Crystal & Space group & System & Functional & Remark & Result & experiment \\
\hline
Bi2AsSe3 & P3m1 & - & PBE+D3(BJ) & - & average volume per atom 26.7 Å^3/atom & - \\
Pb4GeSeTe4 & R3m & - & MACE-MPA-0 (machine-learned potential) & - & E_f -0.37 eV/atom & - \\
LaHfNO2 & Pmma & - & MACE-MPA-0 (machine-learned potential) & - & average volume per atom 14.1 Å^3/atom & - \\
Pb3HfTi2O9 & P4mm & - & DFT (PBE) & - & effective mass of electrons 0.93 mₑ & - \\
WO3 & Pm-3m & -4.5% uniaxial strain along [001] & DFT (r2SCAN) & - & average volume per atom 13.1 Å^3/atom & unstrained WO3 (P21/c): volume = 13.22 Å³/atom (diffraction) \\
Cu3Ag3Sn2 & Pmm2 & (001) in-plane biaxial strain of +2% & DFT (PBEsol) & - & calculated bandgap 0.00 eV & - \\
Fe2Co3Au3 & P4mm & - & DFT (r2SCAN) & - & E_f 0.07 eV/atom & - \\
Pb3HfZr2O9 & Cmmm & - & DFT (PBE) & doubtful & effective mass of electrons 0.27 mₑ & - \\
NbSSe & R3m & - & DFT (LDA) & - & density of electronic states g(E) within roughly 0.2 eV on either side of the Fermi level 0.890 states/eV per atom; average Fermi velocity 2.319 10⁵ m/s & - \\
simple cubic Sb & - & - & AM05 & doubtful & density of electronic states g(E) within roughly 0.2 eV on either side of the Fermi level 0.477 states/eV per atom & - \\
AuCuSn8 & C222 & (001) in-plane biaxial strain of +0.5% & DFT (PBE) & - & density of electronic states g(E) within roughly 0.2 eV on either side of the Fermi level 0.449 states/eV per atom; E(ε) − E(0) 0.163 meV/atom & - \\
w-BN & - & - & rev-vdW-DF2 & - & E_f -1.34 eV/atom & formation enthalpy = -263.2 kJ/mol (powder, 298.15 K, fluorine bomb calorimetry) \\